Simulation summary

| compound | symmetry | case | functional | remark | result | observed |
|---|---|---|---|---|---|---|
| MgCdZn2S4 | I-42m | - | PET-OMAD-S (machine-learned potential) | - | bulk modulus 66 GPa | - |
| Mn2SbBi | R-3m | - | HSE | - | magnetic moment 2.05 μB/atom | - |
| ordered Sn₀.₅Ge₀.₅N | R3̄m, #166 | - | PET-OMat-S (machine-learned potential) | - | shear modulus (Hill average) 104.7 GPa; Young's modulus (Hill average) 246.3 GPa; elastic constant C11 223.9 GPa; elastic constant C12 64.04 GPa; elastic constant C13 41.84 GPa; elastic constant C33 433.0 GPa | - |
| CsLaCdSe₃ | Cmcm, #63 | - | HSE | - | calculated band gap 3.09 eV | - |
| ordered Cd₀.₂Zn₀.₈O | I4/mmm, #139 | +1% (001) biaxial strain | r²SCAN | - | calculated smallest direct gap 2.075 eV | - |
| MgSc2GeO6 | P-6m2 | - | SevenNet-0 (machine-learned potential) | without LO-TO splitting | highest zone-center phonon 760 cm-1 | - |
| CuMnO₂ | P1̄, #2 | - | MS2 | - | largest spin moment on one atom 3.587 μB | ordered moment = 3.03 μB (triclinic low-temperature crednerite (C-1 setting), for Mn, 4 K, neutron powder diffraction) |
| TaPt₂Se₃Te₃ | Cm, #8 | - | LDA | - | density of states within about 0.2 eV of the Fermi level 0.504 states/eV per atom | - |